HSE06 hybrid DFT gives Au1 I1 (No. 138) a calculated bandgap energy of 3.64 eV. vdW-DF2 predicts that chalcopyrite CuFeS2 has a local spin moment on Fe of 3.06 μ_B. Experiment gives it an ordered moment of 3.85 μB (chalcopyrite, tetragonal, for Fe, powder neutron diffraction).